## rhombohedral Al₂HfN₂ in R3̄m, on the lattice of Sc2HfN2
HSE06+D3(BJ) results
remark: without LO-TO splitting
top optical phonon: 384 cm-1

## rhombohedral NaSbSe₂ in R3̄m, +1.5% biaxial strain in the (11-20) plane, other dimensions held
r²SCAN results
remark: without LO-TO splitting
top optical phonon: 188 cm-1

## TaMo8 in I4/mmm, at 1.5 GPa
EAM (force field) results
remark: without LO-TO splitting
top optical phonon: 255 cm-1

## ScZrV2P2 in I4mm
GGA-PBEsol results
remark: without LO-TO splitting
top optical phonon: 379 cm-1

## trigonal Ga₃InN₃As in P3m1
r²SCAN results
remark: without LO-TO splitting
top optical phonon: 709 cm-1

## tetragonal CdAl₂GeN₄ in I4̄2m
PET-OMat-S (machine-learned potential) results
remark: without LO-TO splitting
top optical phonon: 695 cm-1

## tetragonal CaZnRuSi₂ in I4̄m2
GGA-PBEsol results
remark: without LO-TO splitting
top optical phonon: 399 cm-1

## Hg3S2Se in C2/c
r²SCAN results
remark: without LO-TO splitting
top optical phonon: 350 cm-1

## Zr4STe7 in P3m1
r2SCAN+rVV10 results
remark: without LO-TO splitting
top optical phonon: 286 cm-1

## GeSi3 in R3m
GGA-PBEsol results
remark: without LO-TO splitting
top optical phonon: 491 cm-1
observed: Si0.75Ge0.25 (diamond-type random alloy, Fd-3m): highest zone-centre phonon = 502 cm⁻¹ (film, 300 K, Raman scattering)

## ZrCoNiZn in F-43m, +0.5% uniaxial strain along [111]
r²SCAN results
remark: without LO-TO splitting
top optical phonon: 235 cm-1

## monoclinic Hf₂GeS₄Se₂ in Cm
SevenNet-0+D3(BJ) (machine-learned potential) results
remark: without LO-TO splitting
top optical phonon: 311 cm-1

## cubic PdGe (palladium monogermanide) in P2₁3
r²SCAN results
remark: without LO-TO splitting
top optical phonon: 166 cm-1

## rhombohedral AlB₄P₃As₂ in R3m, at 6 GPa
r²SCAN results
remark: without LO-TO splitting
top optical phonon: 800 cm-1

## tetragonal ordered Mg₀.₇₅Zn₀.₂₅Se in P4/mmm
GGA-PBEsol results
remark: without LO-TO splitting
top optical phonon: 245 cm-1

## rhombohedral ordered Sc₀.₂Ga₀.₄Al₀.₄N in R3m, +1% biaxial strain in the (0001) plane, other dimensions held
HSE results
remark: without LO-TO splitting
top optical phonon: 803 cm-1